Calculated properties

1. Li2ZnAsS4 (I-42m, tetragonal): PET-OMAD-S (machine-learned potential) (remark: doubtful: the cell is unstable against strain in DFT) Voigt–Reuss–Hill shear modulus 10.85 GPa, aggregate Young's modulus Y (VRH) 30.08 GPa, single-crystal elastic constant C11 60.31 GPa, single-crystal elastic constant C12 44.39 GPa, single-crystal elastic constant C13 33.41 GPa, single-crystal elastic constant C33 55.76 GPa
2. Y4MoAl3 (I4/mmm): DFT-LDA theoretical energy band gap 0.00 eV
3. Ba2MgS2Br2 (I4/mmm, tetragonal), (100) biaxial strain, ε = -1%: PET-OMat-S (machine-learned potential) atomic volume 29.7 Å3/atom
4. In3GaP4 (P-43m): GGA-PBEsol atomic volume 24.0 Å3/atom
5. ScZnRhO4 (Imma, orthorhombic), (100) biaxial strain, ε = -0.75%: HSE theoretical minimum vertical band gap 2.695 eV
6. Ni3Pd (Fmmm): DFT-LDA total magnetic moment per atom 0.55 Bohr magnetons per atom [experimental value: Ni0.75Pd0.25 (alloy, Fm-3m): saturation moment per atom = 0.59 μB]
7. BaMnAs (P4/nmm): DFT-LDA electronic density of states near the Fermi level (within about 0.2 eV) 0.710 states/eV per atom, spin polarisation in the vicinity of the Fermi level -25.07 %, maximum spin magnetic moment on a single atom 1.740 μB
8. ordered ScZr0.25Ti0.75In (C2/m, monoclinic): PET-OMat-S (machine-learned potential) Voigt–Reuss–Hill shear modulus 42.07 GPa, aggregate Young's modulus Y (VRH) 107.3 GPa, highest zone-center phonon frequency of the computed cell 228.5 1/cm, enthalpy of mixing ΔH_mix from the P63/mmc end members ScZrIn and ScTiIn -0.111 meV atom⁻¹, Hill-averaged Poisson ratio 0.275, longitudinal wave velocity of the polycrystalline aggregate 4.910 km s⁻¹
9. Ba2Rh (P-3m1, trigonal): HSE Debye temperature derived from elastic moduli 88.15 K
10. iron dicarbide (Cmmm, orthorhombic), with the lattice vectors of FeB2: DFT-LDA total magnetic moment per atom 0.10 Bohr magnetons per atom
11. Ga5AlN6 (Cmmm, orthorhombic), (001) biaxial strain, ε = -1%: r²SCAN softest optical mode frequency at q = 0 (negative if unstable) 150.0 1/cm, mean electronic dielectric constant ε∞ 6.718, polarization-averaged long-wavelength refractive index 2.592
12. monocalcium aluminate (P2_1/m, monoclinic), (001) in-plane biaxial strain of +1.6%, no out-of-plane cell relaxation: rigid-ion Morse (force field) softest optical mode frequency at q = 0 (negative if unstable) 153.4 1/cm
13. SrMg6InGa (P4mm, tetragonal): PET-OMat-S (machine-learned potential) transverse sound velocity vt of the polycrystalline aggregate 2.321 km s⁻¹, Debye temperature derived from elastic moduli 263.8 K
14. Sr6HfO8 (Fm-3m, cubic): r²SCAN atomic volume 17.3 Å3/atom
15. IrCuGa4 (I422, tetragonal): r²SCAN atomic volume 15.4 Å3/atom
16. hexagonal diamond silicon, [1-100]–[0001] shear strain: +4.5%: HSE softest optical mode frequency at q = 0 (negative if unstable) 107.7 1/cm
17. ordered Cd0.5Zn0.5GeSb2 (I-4, tetragonal): PET-OMat-S (machine-learned potential) bulk elastic modulus 41 GPa
18. SrVO2 (C2/m, monoclinic): PET-OMat-S (machine-learned potential) (remark: doubtful) atomic volume 13.6 Å3/atom
19. Li2Ba2ZrS5 (C2/m, monoclinic): r2SCAN+D3(BJ) enthalpy of formation -2.11 eV per atom
20. CaP4 (P21/c): WC (remark: doubtful: the gap is so narrow that the bands may be inverted) hole eff. mass (directional harmonic avg.) 0.526 m_e
21. TaNb3Pt (Cm, monoclinic): r²SCAN average bond length from Nb to its 14 closest atoms 3.008 Å, average bond length from Ta to its 14 closest atoms 3.008 Å
22. NiZnSi (Pmmm), on the lattice of NiZnGa: r²SCAN total magnetic moment per atom 0.00 Bohr magnetons per atom
23. Pb2PtS6 (C2/m, monoclinic): rVV10 softest optical mode frequency at q = 0 (negative if unstable) 45.30 1/cm
24. VRuPt2 (P4/mmm, tetragonal), with the lattice vectors of VFePt2: PET-OMat-S (machine-learned potential) (remark: without LO-TO splitting) highest-frequency Γ mode without LO–TO splitting 239 1/cm